First-principles data

| Compound | Space group | Case | Functional | Remark | Result | measured |
|---|---|---|---|---|---|---|
| orthorhombic molybdenum nickel boride | - | lattice constants ordered as a < b < c | r²SCAN | - | a 3.177 Å; lattice constant b 4.540 Å; length of lattice vector c 7.078 Å | a = 3.18, b = 4.55, c = 7.07 Å (diffraction, on the paper's own axes) |
| monoclinic IGZO | P2/m | Al–N complex (AlZn–NO), Ga and Zn ordered in rows, charge +1, spin 1/2, on the O site with 2 Ga and 2 Zn at a mean 2.03 Å, about Cs symmetry, nucleus: N with 1 Al at 1.91 Å and 2 Ga at 1.96 to 1.97 Å, part of the defect and with the most spin | DD-PBE0 on HSE06 geometries | - | ¹⁴N isotropic hyperfine coupling constant 30.4 MHz; dipolar hyperfine coupling T of ¹⁴N (A∥ = A_iso + 2T) 39.4 MHz; ¹⁴N nuclear quadrupole coupling constant 4.51 MHz; atomic spin population (Voronoi partitioning) 0.845 electrons | - |
| diamond cubic silicon | - | Ga–Fe complex (Ga_Si–Feᵢ), charge 0, spin 3/2, about C3v symmetry, nucleus: Si with 4 Si at 2.35 to 2.39 Å and 1 Fe at 2.79 Å, 2.79 Å from the atom with the most spin, mean of 3 alike | HSE06 | - | atomic spin population (Voronoi partitioning) -0.021 electrons; l = 0 projected spin population in the atom's PAW sphere 0.001 electrons; spin-up minus spin-down p occupation in the atom's PAW sphere -0.011 electrons; N_d↑ − N_d↓ in the atom's PAW sphere 0.002 electrons | - |
| bare α-Al2O3(0001) | - | C atom (bonded to 2 H and 2 C) of intact adsorbed EtCOOH, coverage 0.73 per nm² | PBEsol ΔSCF on r2SCAN+rVV10 geometries | not checked against measurements; at best metastable, as a reacted form is lower | core-level C 1s binding-energy shift (relative to C bonded to 2 H and 2 C in gaseous EtCOOH) -0.21 eV | - |
| hydroxylated (-111) face of monoclinic-phase HfO₂ bearing 2.3 terminal and 2.3 bridging OH groups per square nanometer | - | C atom (bonded to 2 H and 2 C; one of 2 alike) of intact adsorbed BuNH2, surface concentration Γ = 0.76 nm⁻² | r2SCAN ΔSCF on r2SCAN+rVV10 geometries | not checked against measurements | core-level C 1s binding-energy shift (relative to C bonded to 2 H and 2 C in gaseous BuNH2, 1.52 and 1.52 Å from its heavy neighbours) -0.37 eV; initial-state part of the C 1s shift (relative to C bonded to 2 H and 2 C in gaseous BuNH2, 1.52 and 1.52 Å from its heavy neighbours) 0.62 eV; final-state (screening) part of the C 1s shift (relative to C bonded to 2 H and 2 C in gaseous BuNH2, 1.52 and 1.52 Å from its heavy neighbours) -0.99 eV | - |
| the gas-phase reaction [GaHMe2]2 → 2 GaHMe2 | - | - | a collision-limit estimate on PBE0-D3(BJ) | not checked against measurements | maximum possible log10 k∞ at 200 °C, k∞ in s⁻¹ 7.6; maximum possible log10 k∞ at 300 °C, k∞ in s⁻¹ 9.6; maximum possible log10 k∞ at 400 °C, k∞ in s⁻¹ 11.0 | - |
| SiO2 on Si3N4 (model 2) | - | N atom (bonded to 3 Si at 1.71 to 1.78 Å; 1.8 Å from the defect's centre; 0.6 Å into the amorphous Si3N4 from the interface) at a Si dangling bond (backed by three N) (charge 0; spin moment 1 μB; 2.3 Å into the amorphous Si3N4 from the interface) in a stack | PBEsol ΔSCF on HSE06 geometries | atoms' shifts narrowly missed their lab check; one small model of the interface | N 1s binding-energy shift excluding final-state screening, vs. the same atom with no defect 0.03 eV; screening part of the defect-induced N 1s core-level shift (same atom, with vs. without the defect) -0.11 eV | - |
| dehydrated amorphous SiO₂ surface exposing strained silicon atoms and bearing 1.4 free OH groups per square nanometer | - | Al atom (bonded to 3 Cl, and to O of the surface) of intact adsorbed AlCl3, surface concentration Γ = 0.69 nm⁻² | HSE06 ΔSCF on r2SCAN+rVV10 geometries | not checked against measurements; one small patch, and a learned potential made the glass; the surface is metastable, as it has a lower form; at best metastable, as a reacted form is lower | Al 2p3/2 XPS peak shift in binding energy, referenced to Al with 3 bonded Cl neighbours in AlCl₃ vapour -1.83 eV | - |
| ABC-type thermal ALD of TiSi₂ (A = Ti(C₆H₆)₂, B = SiH₄, C = H₂) on the Si-terminated C54-TiSi₂(111) surface | - | doses: 10 Pa for 2 s then 100 Pa for 10 s then 100 Pa for 10 s, with 5 s purges | a mean-field microkinetic model on rev-vdW-DF2 (worse than guessing on published processes) | this model missed its lab check; the model has no sink for the precursor's carbon, so any that stays limits growth; saturation is unsure, as dense layers rebuild the surface; no growth of TiSi2, with solid SiC favoured; that may be false, as this functional puts deposition too far uphill | net per-cycle Si growth at 400 °C 0.043 atoms/nm²; net per-cycle Ti growth at 400 °C 0.021 atoms/nm² | - |
| transition state of the gas-phase reaction Ru(cyclo[CHCHCHCHN])(EtCp) + Si(OH)(NH2)3 → Ru(cyclo[CHCHCHCHN])(OSi(NH2)3) + EtCpH | - | singlet path; second reactant: a molecular model of a silanol on nitride; surface modeled: silicon nitride; EtCpH: 1-ethylcyclopentadiene | ωB97X-D3(BJ) | another of the model's groups binds in the highest saddle, which may lie too low | breaking ruthenium–carbon bond distance 2.37 Å; Mayer bond order of the scissile ruthenium–carbon bond 0.93; breaking hydrogen–oxygen bond distance 1.21 Å; Mayer bond order of the scissile hydrogen–oxygen bond 0.41; r_Ru–O (forming bond) 2.17 Å; Ru–O Mayer bond order (forming bond) 0.40 | - |
| gas-phase electron–CoHCl collision process yielding the CoH⁺ fragment ion, a neutral Cl atom and 2 free electrons | - | - | PBE0-D3(BJ)//ωB97X-D3(BJ) | not checked against measurements | thermochemical reaction threshold ΔE(0 K) 11.99 eV | - |
| SiH4 adsorbed on bare zinc-blende ZnS(110) | - | non-dissociative adsorption, θ = 0.82 nm⁻² | HSE06-D3//r2SCAN+rVV10 | the same calculation in r2SCAN+rVV10 missed its lab check | E_slab+ads − E_slab − E_ads,free -0.46 eV | - |